DFT results

Crystal	Space group	Case	Theory	Result	measured
baddeleyite-type TiO2	No. 14	-	r2SCANh	heat of formation -3.32 eV per atom	TiO2 (rutile, P42/mnm): formation enthalpy -944 kJ/mol (298.15 K)
LuSbTe	P4/nmm	-	r2SCAN+rVV10	heat of formation -1.13 eV per atom	-
KC9	No. 12	-	r2SCAN+rVV10	ρ_calc 1.96 g/cm³; ΔE vs. competing phases 10 meV/atom; cohesive energy Ec 7.06 eV per atom; electronic DOS g(EF) 0.24 per eV per atom	-
tetragonal MoBaO4	-	-	r2SCANh	calculated direct gap Eg^dir 5.43 eV; ρ_calc 4.93 g/cm³	optical gap 4.5 eV (scheelite, powder, ball-milled 5 h at 500 rpm, crystallite size 24 nm, UV-Vis absorption), density 5.01 g/cm³ (tetragonal, 298 K)
BeNi2Si2	No. 156	-	r2SCAN	heat of formation -0.42 eV per atom	-
WZrCs2N4	No. 82	-	HSE06	calculated direct gap Eg^dir 3.06 eV	-
Fe2O5As	No. 15	-	r2SCAN+U	volume 12.1 Å³/atom	-
VMnLiF6	No. 102	-	r2SCAN+rVV10	calculated Eg 1.07 eV	-
NiY6I10	No. 2	-	r2SCAN+rVV10	iodine loss energy referenced to the elemental solid 2.30 eV per I atom; first-stage gravimetric iodine release capacity 34.1 %	-
Ta4Ba5S15	No. 15	-	HSEsol	net magnetic moment μ 0.00 Bohr magnetons per atom	-
TiNi2Mg4O8	No. 139	-	HSE06	heat of formation -2.52 eV per atom	-
Be3Ni2B2	No. 15	-	PBE	heat of formation -0.23 eV per atom	-
MgBe2B2N4	P4/m	-	PBE	calculated direct gap Eg^dir 4.42 eV	-
Fr2PdBr4	I4/mmm	-	r2SCAN	ρ_calc 4.55 g/cm³; ΔE vs. competing phases -19 meV/atom	-
Cs2SrSn4	P21/m	temperature: 300, doping: 20	r2SCAN with spin-orbit coupling	electron conductivity effective mass m*c (n = 10²⁰ cm⁻³, T = 300 K) 0.88 m0; n-type PF_max (300 K, τ = 10 fs) 18.0 μW/(cm K²); best-axis power factor S²σ at optimal electron doping at 300 K for a relaxation time of 10 fs 37.7 μW/(cm K²); inertial (conductivity) effective mass at 300 K with 10²⁰ holes/cm³ 0.55 m0; p-type power factor maximised over carrier concentration at 300 K for a 10 fs scattering time 11.7 μW/(cm K²); maximum p-type power factor along the best axis at 300 K (τ = 10 fs) 29.2 μW/(cm K²)	-
PdFeF5	No. 20	-	a study of an altermagnet's splitting in HSE06 (with r2SCAN+U's k-mesh correction)	HSE06 mean altermagnetic band splitting 0.050 eV	-
MgMn2GaN	P4/mmm	-	r2SCAN	largest local moment 3.26 Bohr magnetons; μ0M 0.00 T; unsigned degree of spin polarisation at EF 0.0 %; energetic preference for ferromagnetism over the lowest-lying alternative ordering -32 meV per magnetic atom	-
quaternary Heusler MnCoNiSn	F-43m	-	PBE	net magnetic moment μ 1.28 Bohr magnetons per atom	saturation moment per atom 1.2 μB (5 K, magnetisation isotherm to 50 kOe)
Eu2PO3N	No. 2	-	r2SCAN+rVV10	heat of formation -2.58 eV per atom	-
Mn2ZnCu2Se4	No. 42	-	r2SCAN	largest local moment 4.16 Bohr magnetons; μ0M 0.00 T; energetic preference for ferromagnetism over the lowest-lying alternative ordering -102 meV per magnetic atom	-
BC6	No. 148	-	r2SCAN	ρ_calc 3.29 g/cm³; ΔE vs. competing phases 267 meV/atom; cohesive energy Ec 7.17 eV per atom	-
BaHgTe2	Pmc21	-	r2SCAN+rVV10	volume 37.4 Å³/atom	-
Ag5AsS4Br2	Amm2	-	r2SCAN+rVV10	ρ_calc 5.53 g/cm³; ΔE vs. competing phases 2 meV/atom; cohesive energy Ec 3.09 eV per atom	-
NpNa2O4	No. 65	-	r2SCAN	incompressibility 45 GPa	-